DFT results

hybrid DFT (HSE06) gives NaCuSe (space group P63/mmc) a heat of formation of -0.8 eV atom⁻¹.
DFT (r2SCAN) gives LiBaBO3 (space group P21/c) a heat of formation of -2.8 eV atom⁻¹.
DFT (r2SCAN) gives Mn2Co3NiGe2 (space group I-42d) a calculated density of 8.66 g/cm³, a ΔE vs. competing phases of -19 meV per atom, a cohesion energy of 4.43 eV atom⁻¹ and a density of states at the Fermi level of 0.20 per eV per atom.
DFT-PBE predicts that Rb2MnI6 (space group Fm-3m) has a largest local moment of 3.22 μ_B, a μ0M of 0.00 T and a ferromagnetic stabilization energy relative to the lowest competing magnetic order of -5.5 meV per magnetic atom.
r2SCAN+rVV10 gives RbAuS (space group Cmcm) a mean atomic volume of 29 Å3/atom. Measurements on it find a volume of 29.63 Å³/atom (diffraction).
r2SCAN+U predicts that NaLaVO4 (space group P21/c) (remark: the magnetic order is undecided) has a largest local moment of 0.70 μ_B, a μ0M of 0.12 T and a ferromagnetic stabilization energy relative to the lowest competing magnetic order of 1 meV per magnetic atom.
PBEsol+DMFT at 600 K with a fixed double counting, paramagnetic gives Mn3B10 (space group C2/m) (double counting: fixed, kelvin: 600) a band gap of the paramagnetic state from DMFT of 0.0 eV, a m*/m_DFT from DMFT of 1.7, a Sommerfeld coefficient γ per formula unit from DMFT of 17.7 mJ/(mol K²), a maximum persistent local magnetic moment along one axis in the paramagnetic state (DMFT) of 0.5 μ_B and a largest DMFT instantaneous local moment m_inst along the spin quantisation axis of 1.83 μ_B.
r2SCAN+rVV10 with independent particles and r2SCAN+rVV10's gap, at 589 nm predicts that PbCO3 (space group R3m) (gap: own, wavelength: 589, thickness: 500) has an index of refraction at λ = 589 nm (if hν is below the direct bandgap) of 2.15 and a double refraction at 589 nm (if that is longer than the direct-gap wavelength) of 0.297.
DFT-PBE predicts that CeAl2 (space group Fd-3m) has a heat of formation of -0.5 eV atom⁻¹. Measurements on it find a formation enthalpy of -42 kcal/mol (298 K).
DFT (r2SCAN) predicts that Ar2KRuF6 (space group Fm-3m) has a net magnetic moment μ of 0.0 μB/atom.
DFT-PBEsol predicts that Cu2ZnSiS4 (space group Pmn21) has a calculated hydrostatic band-gap deformation potential (∂Eg/∂ ln V) of -4.87 eV, a bandgap shift per unit pressure of 53.9 meV per GPa and a calculated change in the minimum direct gap per unit volumetric strain of -4.87 eV.
DFT (r2SCAN) gives Ba3Cu2S2F4 (space group I4/mmm) a heat of formation of -2.8 eV atom⁻¹.